Computed values

When SnNb2O6 (C2/c) is measured, the optical gap is 2.33 eV (roughly, with about 2.45 eV in most powders from a flux, at an unstated temperature, by diffuse reflectance). HSE06 predicts that foordite tin niobate has a calculated band gap of 2.50 eV. r2SCAN predicts that TiTa₂W₃RuOs₂Sn (P4/nmm, no. 129) has a calculated band gap of 0.00 eV.